Simulation summary

Mn₃SnN [R3̄m], +2.4% biaxial strain parallel to (0001) | GGA-PBE | volume 13.1 A^3/atom
Ta2NbMoC4 [C2/m], -0.75% biaxial strain in the (100) plane | MACE-MPA-0 (machine-learned potential) | volume 11.0 A^3/atom
ordered Cd₀.₅Zn₀.₅Ga₂O₄ [F4̄3m] | WC | volume 11.1 A^3/atom
Mg₃Cd₃SeTe₅ [P3m1] | r²SCAN | volume 33.3 A^3/atom
ZrTaNbN₃ [C2/c] | DFT-LDA | volume 10.8 A^3/atom
Sc₄Al₃N₇ [R3̄m], -2% biaxial strain parallel to (0001) | GGA-PBEsol | volume 9.6 A^3/atom
AuAg₂Sn [Amm2] | MACE-MPA-0 (machine-learned potential) | volume 19.6 A^3/atom
ordered BaZr₀.₅Ti₀.₅O₃ [Fm3̄m], +1.6% biaxial strain parallel to (110) | GGA-PBE | volume 14.5 A^3/atom
MnPtNi2 [Pmm2], -1% biaxial strain in the (001) plane | SevenNet-0 (machine-learned potential) | volume 12.4 A^3/atom
ordered In₀.₅Ga₀.₅S₀.₅Se₀.₅ [P3m1], +1.2% biaxial strain parallel to (0001) | PBE+D3(BJ) | volume 25.6 A^3/atom
TiBiFe2O6 [R3] | MACE-MPA-0 (machine-learned potential) | volume 12.2 A^3/atom
ZnSO₄ (zinc(II) sulfate) [Pnma] | MACE-MPA-0 (machine-learned potential) | volume 12.1 A^3/atom [measured: volume 11.48 Å³/atom (diffraction)]
C15 ZrV2 [Fd-3m] | r²SCAN | volume 16.4 A^3/atom [measured: volume 17.09 Å³/atom (diffraction)]
Ni₂Ge (dinickel germanide) [P6₃/mmc] | GGA-PBEsol | volume 11.4 A^3/atom
ordered Mg₀.₂₅Cd₀.₅Hg₀.₂₅Se [Pmm2], uniaxial [010] strain of +1.5% | MACE-MPA-0 (machine-learned potential) | volume 29.8 A^3/atom
TiC (titanium(IV) carbide) [P6₃mc] | GGA-PBEsol | volume 10.9 A^3/atom [measured: TiC (Fm-3m): volume 10.13 Å³/atom (diffraction)]
Al₂B₃N₅ [Cm] | GGA-PBE | volume 9.0 A^3/atom
Zr3TiO8 [R-3m] | SevenNet-0 (machine-learned potential) | volume 10.9 A^3/atom
B1 hafnium(IV) carbide | r²SCAN | volume 12.4 A^3/atom
C (carbon) [R3̄] | GGA-PBEsol | volume 5.5 A^3/atom [measured: C (Fd-3m): volume 5.67 Å³/atom (diffraction)]
SnF₂ (tin difluoride) [Fm3̄m] | GGA-PBE | volume 17.1 A^3/atom [measured: SnF2 (P212121): volume 18.11 Å³/atom (diffraction)]
RbSr2AsI2 [P-6m2] | PET-MAD-S 1.6 (machine-learned potential) | volume 39.4 A^3/atom
Fe₅Co₃ [Im3̄m] | CHGNet 0.3.0 (machine-learned potential) | volume 11.5 A^3/atom
Pt₆GeSi₂ [P6̄], uniaxial [0001] strain of -2% | PET-OMat-S (machine-learned potential) | volume 15.1 A^3/atom